We ran DFT (PBEsol) on a Fe_Sb^{0} center (next to 2 Co and 1 Fe) in FeCoSb4 (P2/m) (24-atom cell, from the pure elements) and found that its energy of formation is 2.8 eV.
When the Sc2N(001) surface (I41/amd) (4.7 Å film) is calculated with DFT (r2SCAN), the surface energy γ is 1.3 J m⁻².
When Pt5Zn (P4/mmm) is calculated with hybrid DFT (HSE06), the N(E) within ~0.4 eV of EF is 0.769 states/eV per atom.
We ran DFT (LDA) on the Ca8Y(001) surface (I4/mmm) (8.2 Å film) and found that its N(E) within ~0.2 eV of EF is 1.537 states/eV per atom.
When a Si_Ga center in Ca2AuGa (Fm-3m) (1 in 8) is calculated with hybrid DFT (HSE06), the N(E) within ~0.4 eV of EF is 0.485 states/eV per atom.
When a Ca_Ag^{0} center (9-fold site) in Ca5Ag3 (Fmmm) (32-atom cell) is calculated with DFT (r2SCAN), the N(E) within ~0.4 eV of EF is 0.713 states/eV per atom.
When CdHg2S3 (Cmc21) is calculated with DFT (PBEsol), the Hill-averaged shear modulus GH is 16.07 GPa, the VRH-averaged elastic modulus E is 44.28 GPa, the VRH Poisson's ratio is 0.378, the isotropic aggregate VP is 3.488 km s⁻¹, the aggregate shear-wave velocity VS is 1.547 km s⁻¹ and the θD from the mean sound velocity is 177.5 K.
When BaAg2SiSe2Te2 (C2) is calculated with SevenNet-l3i5 (machine-learned potential), the incompressibility is 27 GPa.
We ran hybrid DFT (HSE06) on Sc4STe5 (C2/m) (remark: doubtful: it includes the strain energy of another functional's geometry) and found that its enthalpy of formation is -1.5 eV per atom.
When TaNbCl6Br2 (C2) is calculated with MACE-MPA-0+D3(BJ) (machine-learned potential), the enthalpy of formation is -1.4 eV per atom.
We ran hybrid DFT (HSE06) on the Na2HgF4(010) surface (C2/m) (5.1 Å film) and found that its ionization energy is 6.7 eV.
When a V_Ti^{0} center (site 2 of 2) in ordered Hf0.2Ti0.8C (I4/mmm) (50-atom cell, from the pure elements) is calculated with hybrid DFT (HSE06) (remark: doubtful: it includes the strain energy of another functional's geometry), the energy of formation is 10.3 eV.
When BaSrGe3 (Cmcm) is calculated with DFT (PBEsol), the enthalpy of formation is -0.6 eV per atom.
When ScCuGa2 (Cmcm) is calculated with PET-OMAD-S (machine-learned potential), the incompressibility is 96 GPa.
When O substituting for F (next to 1 Ga) in MgAg2GaF7 (Imma) (1 in 28) is calculated with DD-r²SCANH (remark: doubtful), the calculated largest gap near EF is 4.532 eV.
We ran DFT (r2SCAN) on As substituting for Se in Fr2PdSe2 (Immm) (1 in 14) and found that its ΔE_sub is 1.5 eV.
When Mg substituting for Pb in pyrite-type PbO2 (Pa-3) (12.5% Mg) is calculated with HISS, the calculated largest gap near EF is 0.249 eV, the calculated energy gap between occupied and unoccupied states is 0.000 eV, the M_tot per cell is 2 μB and the maximum site-projected spin moment is 0.333 μB. Experiment gives undoped PbO2 (β, P42/mnm) an optical gap of 1.7 eV.
When TaSn2S4Se2 (Cm) is calculated with r²SCAN+D3(BJ), the N(E) within ~0.2 eV of EF is 0.212 states/eV per atom.
We ran DFT (r2SCAN) on In2Al5P2As5 (R3m) and found that its calculated largest gap near EF is 1.200 eV and its calculated energy gap between occupied and unoccupied states is 1.200 eV.
When a neutral Ta vacancy (site 1 of 3) in Ta4NbVN6 (P-6) (36-atom cell, from the pure elements) is calculated with SevenNet-0 (machine-learned potential), the energy of formation is 2.3 eV.
We ran DFT (PBEsol) on pyrite-type SnN2 and found that its enthalpy of formation is 0.3 eV per atom.
We ran DFT (LDA) on the (001) surface of MgScNi (Cmcm) (9.4 Å film) and found that its N(E) within ~0.2 eV of EF is 0.860 states/eV per atom.
When Cu3BiS4 (Pmn21) is calculated with DFT (PBEsol), the enthalpy of formation is -0.3 eV per atom.
We ran SOGGA11 on a neutral In vacancy (site 1 of 7) in In7GaTe3Se5 (P3m1) (48-atom cell) (remark: doubtful) and found that its M_tot per cell is 0.323 μB and its maximum site-projected spin moment is 0.029 μB.
When the (001) surface of Na2AgCl3 (I4/mmm) (8.3 Å film) is calculated with TASK, the ionization energy is 5.0 eV.
When the (100) surface of La2Ru2Al (Immm) (6.0 Å film) is calculated with MVS, the workfunction is 2.9 eV.
When a Ge_In center in Ti5In2N3 (R-3m) (1 in 8) is calculated with DFT (r2SCAN), the a-axis lattice constant is 3.051 Å, the cell length c is 49.00 Å, the mean distance between the dopant and its 12 nearest neighbours is 2.971 Å and the volumetric strain based on volume per atom is -1.212 %.
We ran PBEsol+DMFT on the (10-11) surface of Cr2Pd2C (R-3m) (7.2 Å film) and found that its maximum PM-phase persistent d-shell moment is 2.895 μB and its max. instantaneous d moment is 3.280 μB.
When a Te_I center in RbGeBr2I (P21/m) (1 in 6) is calculated with DFT (PBEsol) (remark: doubtful: the cells may differ in a second way, such as a distortion that only some of them made, so their differences needn't come from the stated change), the mean shortest interatomic distance from the doping site is 2.743 Å and the volumetric strain based on volume per atom is 4.817 %.
We ran DFT (PBEsol) on the hexagonal La2O2S(11-20) surface (8.0 Å film) and found that its ionization energy is 4.2 eV.
When A15 Ta is calculated with EAM (force field), the cell volume per atom is 19 Å³/atom. In the lab, Ta (P-421m) shows a volume of 18.34 Å³/atom (diffraction).
We ran hybrid DFT (HSE06) on a Ge_Sn center in velikite (Cu2HgSnS4) (1 in 4) and found that its calculated largest gap near EF is 0.822 eV and its calculated energy gap between occupied and unoccupied states is 0.822 eV. As measured, undoped Cu2HgSnS4 (I-42m) has a band gap of 0.9 eV (powder, diffuse reflectance).